DFT results

Task: estimate the MACE-MPA-0 (machine-learned potential) result for rhombohedral CaZrP$_2$ (space group R$\bar{3}$m, no. 166).
Answer: enthalpy of formation -1.28 eV per atom

Task: estimate the rVV10 result for trigonal PtNi$_2$Si$_6$ (space group P$\bar{3}$m1, no. 164) (keeping the CoNi$_2$Si$_6$ lattice).
Answer: density of electronic states g(E) within roughly 0.2 eV on either side of the Fermi level 0.273 states/eV per atom

Task: estimate the PBE result for HfTiSe4 (space group P-4m2).
Answer: mean atomic volume 22.8 Å³ per atom

Task: estimate the PBE result for trigonal rubidium hexafluoroplatinate(IV) (space group P$\bar{3}$m1, no. 164) (strained +1.5% in shear between [11$\bar{2}$0] and [1$\bar{1}$00]) (remark: without LO-TO splitting).
Answer: highest-frequency Γ mode without LO–TO splitting 550 cm-1

Task: estimate the PBEsol result for monoclinic Hf$_3$Ti$_3$CN$_5$ (space group P2/m, no. 10).
Answer: enthalpy of formation -1.78 eV per atom

Task: estimate the PET-OMat-S (machine-learned potential) result for cubic ScRu$_3$C (space group Pm$\bar{3}$m, no. 221).
Answer: bulk modulus B$_0$ 231 GPa

Task: estimate the r2SCAN result for α-quartz silica (space group P3$_2$21, no. 154) (under biaxial strain of -0.5% in the (0001) plane).
Answer: energy difference ΔE with respect to the unstrained lattice 0.347 meV per atom and mean biaxial stress (tension positive) -0.474 GPa

Q: What does SCAN give for cubic palladium(II) selenide (space group F$\bar{4}$3m, no. 216)?
A: The density of electronic states g(E) within roughly 0.2 eV on either side of the Fermi level is 0.841 states/eV per atom and the average band velocity magnitude at E$_F$ is 6.677 10⁵ m/s.

Task: estimate the r2SCAN result for hexagonal titanium aluminide (space group P$\bar{6}$m2, no. 187) (remark: without LO-TO splitting).
Answer: highest-frequency Γ mode without LO–TO splitting 353 cm-1

Q: What does rev-vdW-DF2 give for hexagonal NbWS$_4$ (space group P$\bar{6}$m2, no. 187)?
A: The mean atomic volume is 18.6 Å³ per atom.

Task: estimate the HSE06@PBE result for alpha-calcium fluoride.
Answer: computed VBM–CBM gap 9.50 eV
Measurements on it find a band gap of 12.6 eV.

Task: estimate the LDA result for trigonal lanthanum yttrium sulfide (space group P3m1, no. 156) (+3.6% axial strain in the [0001] direction).
Answer: computed VBM–CBM gap 1.91 eV
When unstrained LaYS3 (P21/m) is measured, the band gap is 2.0 eV (at an unstated temperature).

Q: What does rev-vdW-DF2 give for monoclinic Sb$_2$STe$_2$ (space group Cm, no. 8)?
A: The mean atomic volume is 30.2 Å³ per atom.

Task: estimate the HSE06 result for cubic CsCaHfNbO$_6$ (space group F$\bar{4}$3m, no. 216).
Answer: computed lowest direct bandgap 3.837 eV

Task: estimate the MACE-MPA-0 (machine-learned potential) result for orthorhombic TaW$_3$C$_2$N$_2$ (space group Pmm2, no. 25) (under biaxial strain of -1% in the (001) plane).
Answer: energy difference ΔE with respect to the unstrained lattice 4.454 meV per atom and mean biaxial stress (tension positive) -6.968 GPa

Task: estimate the LDA (VWN) result for monoclinic La$_4$Y$_2$O$_9$ (space group C2/m, no. 12).
Answer: m$_h$* (harmonic average over directions) 1.741 m0

Task: estimate the PBE result for tetragonal ordered Hf$_{0.75}$Zr$_{0.25}$O$_2$ (space group I$\bar{4}$2m, no. 121).
Answer: enthalpy of formation -3.40 eV per atom

Task: estimate the PBEsol result for cubic lutetium hexaboride (space group Pm$\bar{3}$m, no. 221).
Answer: bulk modulus B$_0$ 179 GPa

Q: What does HSE06 give for an ultrathin sheet of MgCuCl$_4$?
A: The magnetic moment per atom is 0.17 μB per atom.

Q: What does r2SCAN give for cubic dicobalt silicide (space group Fm$\bar{3}$m, no. 225) (alternating spin-up and spin-down (001) planes)?
A: The magnetic moment per atom is 0.00 μB per atom.

Task: estimate the SevenNet-0 (machine-learned potential) result for tetragonal Re$_2$CoB$_2$ (space group P4/mbm, no. 127).
Answer: wavenumber of the lowest-lying optical phonon at the Brillouin zone centre (negative if imaginary) 13.21 cm-1

Q: What does PBEsol give for TaNb2V2N5 (space group R3m)?
A: The density of electronic states g(E) within roughly 0.2 eV on either side of the Fermi level is 0.644 states/eV per atom.

Task: estimate the HSE06@PBE result for Ba2ZnBi2 (space group Ibam) (-3% biaxial strain in the (010) plane) (remark: doubtful: the step to a band edge, which was taken from another method's bands, may not hold here).
Answer: computed lowest direct bandgap 0.676 eV

Task: estimate the rev-vdW-DF2 result for monoclinic Ge$_2$BiSb$_3$Te$_8$ (space group Pm, no. 6) (under biaxial strain of -1% in the (001) plane).
Answer: a-axis lattice constant 7.382 Å, b-axis lattice constant 4.251 Å, unit cell dimension c 14.19 Å, mass per unit volume 6.592 g/cm3, mean nearest-neighbour distance 2.973 Å and d$_{min}$(Ge–first shell) 2.831 Å

Task: estimate the PBE result for tetragonal Sr$_2$ZrRuO$_6$ (space group I4/m, no. 87) (uniaxial [001] strain of +2%, laterally clamped).
Answer: magnetic moment per atom 0.20 μB per atom

Task: estimate the LDA result for rhombohedral InBP$_2$ (space group R3m, no. 160).
Answer: density of electronic states g(E) within roughly 0.2 eV on either side of the Fermi level 0.104 states/eV per atom

Task: estimate the PBE result for trigonal ZrSi$_7$C$_8$ (space group P3m1, no. 156).
Answer: electron band mass 0.95 m0

Task: estimate the rev-vdW-DF2 result for rosiaite (lead metaantimonate) (under biaxial strain of +2.4% in the (10$\bar{1}$0) plane).
Answer: mean atomic volume 16.0 Å³ per atom
As measured, unstrained PbSb2O6 (P-31m) has a volume of 14.49 Å³/atom (diffraction).

Task: estimate the PBE result for CuGe3Te4 (space group Cmmm) (at 4 GPa).
Answer: density of electronic states g(E) within roughly 0.2 eV on either side of the Fermi level 0.380 states/eV per atom

Q: What does r2SCAN give for fcc copper (+2% axial strain in the [111] direction)?
A: The mean atomic volume is 11.6 Å³ per atom.
As measured, unstrained Cu (Fm-3m) has a volume of 11.81 Å³/atom (diffraction).

Task: estimate the PBE result for trigonal Sn$_3$Pb$_3$Si$_2$ (space group P3m1, no. 156) (+1% axial strain in the [1$\bar{1}$00] direction).
Answer: average transverse strain -0.240 %

Task: estimate the PBEsol result for chalcopyrite BeSnAs$_2$ (uniaxial [110] strain of +1%, laterally clamped) (remark: without LO-TO splitting).
Answer: highest-frequency Γ mode without LO–TO splitting 523 cm-1